Calculated properties

PBEsol run on Ti2PdZn [P4/mmm], -3% biaxial strain in the (001) plane finished: cell volume per atom = 14.9 Å³/atom
PET-OMat-S (machine-learned potential) run on 24R-silicon carbide [R3m, #160] finished: cell volume per atom = 10.5 Å³/atom [lab value: volume 10.37 Å³/atom (24-layer polytype, diffraction)]
PBEsol run on Ba2LiScO4 [P4/mmm], +1% biaxial strain in the (001) plane, other dimensions held finished: mean nearest-neighbour distance = 2.133 Å, minimum first-shell distance around O = 1.778 Å, maximum distance from O to its first-shell neighbors = 2.075 Å
PBEsol run on olivine lithium iron phosphate, [100] axis strained by +1.5%, remaining dimensions unchanged (remark: not the ground state) finished: mean nearest-neighbour distance = 1.698 Å, minimum first-shell distance around P = 1.534 Å, maximum distance from P to its first-shell neighbors = 1.570 Å
r2SCAN run on BaAl2ZrO6 [R32, #155] finished: effective mass of electrons = 1.87 m_e
PBE run on In3NTe3 [P-62m, #189] finished: cell volume per atom = 28.0 Å³/atom
MACE-MPA-0 (machine-learned potential) run on MgOsO3 [R-3] finished: cell volume per atom = 10.6 Å³/atom
r2SCAN run on ordered Sc2Ga0.5Al0.5As3 [P3m1, #156] finished: cell volume per atom = 26.5 Å³/atom